With DFT-r2SCAN, we obtain for the (010) surface of NbFeSr2O6 (space group P2_1/c) (8.3 Å film) (remark: not the ground state) a magnetization M of 0.5 μB/atom.

With DFT-PBEsol, we obtain for AuPd6Fe2 (space group Fmmm) a magnetization M of 0.9 μB/atom.

With DFT-PBEsol, we obtain for the (100) surface of KMnCl3 (space group P4/mbm) (6.9 Å film) (remark: not the ground state) a magnetization M of 1.0 μB/atom.

With DFT-PBEsol, we obtain for CoRh (space group P4mm) a magnetization M of 0.9 μB/atom.

Calculations on a thin (010)-oriented layer of Zn5Co6Hf (about 12 Å thick ({110} on the underlying cubic axes), with In for the outermost Zn) with DFT-PBEsol (remark: doubtful) yield a magnetization M of 0.0 μB/atom.

Calculations on CoFCl (space group P21/m) with DFT (LDA) yield a magnetization M of 1.0 μB/atom.

Calculations on FeIrZr (space group Imma) with DFT-r2SCAN yield a magnetization M of 0.8 μB/atom.

With mBEEF, we obtain for L10 FeNi (space group P4/mmm) a magnetization M of 1.7 μB/atom. In the lab, Fe0.5Ni0.5 (alloy, Fm-3m) shows a saturation moment per atom of 1.65 μB (magnetisation).

With DFT-HSE06, we obtain for TaFeAs (space group P-62m) (remark: doubtful: the cell isn't fully relaxed) a magnetization M of 0.9 μB/atom.

With HSE03, we obtain for the (100) surface of SnVO4 (space group I4_1md) (9.8 Å film) a magnetization M of 0.2 μB/atom.

With PBEsol+SOC, we obtain for the (100) surface of RuPrGe (space group P4/nmm) (4.2 Å film) a magnetization M of 0.6 μB/atom.

Calculations on CoPd7Pt (space group Imm2) with DFT-r2SCAN yield a magnetization M of 0.5 μB/atom.

Calculations on the (010) surface of Pt6Co5W (space group Cmmm) (11.3 Å film) with DFT-PBEsol yield a magnetization M of 0.7 μB/atom.

With optB88-vdW, we obtain for the (100) surface of FeSrB (space group P4/nmm) (5.5 Å film) a magnetization M of 0.2 μB/atom.

Calculations on the (010) surface of NbDyO4 (space group C2/c) (5.5 Å film) with DFT-r2SCAN yield a magnetization M of 0.8 μB/atom.

Calculations on the (001) surface of Ni2Pd3 (space group C2/c) (8.6 Å film) with DFT-PBEsol yield a magnetization M of 0.5 μB/atom.

With DFT-PBEsol, we obtain for the (111) surface of Co3V (space group Pm-3m) (10.0 Å film) (remark: doubtful) a magnetization M of 0.5 μB/atom.

With DFT-PBEsol, we obtain for the (010) surface of Zr2CrN3 (space group Immm) (6.7 Å film) a magnetization M of 0.4 μB/atom.

With DFT-r2SCAN, we obtain for the (110) surface of HfFePtAl (space group F-43m) (6.6 Å film) (remark: doubtful) a magnetization M of 0.5 μB/atom.

With DFT-PBEsol, we obtain for the (010) surface of double perovskite Ca2FeOsO6 (space group P21/c) (8.3 Å film) (remark: doubtful) a magnetization M of 0.2 μB/atom.

Calculations on the (0001) surface of Pt3V (space group P6_3/mmc) (8.9 Å film) with TM yield a magnetization M of 0.2 μB/atom.

Calculations on the (110) surface of Pd4Mn (space group I4/m) (8.6 Å film) with DFT-r2SCAN (remark: not the ground state) yield a magnetization M of 1.1 μB/atom.

Calculations on the (001) surface of Ni6Pd2Fe (space group C2/m) (10.8 Å film) with HISS (remark: doubtful: the run may have ended in a false, metastable or unconverged electronic or spin state) yield a magnetization M of 1.1 μB/atom.

With DFT-r2SCAN, we obtain for the (11-20) surface of Co2Rh3Ru3 (space group R-3m) (6.6 Å film) a magnetization M of 0.7 μB/atom.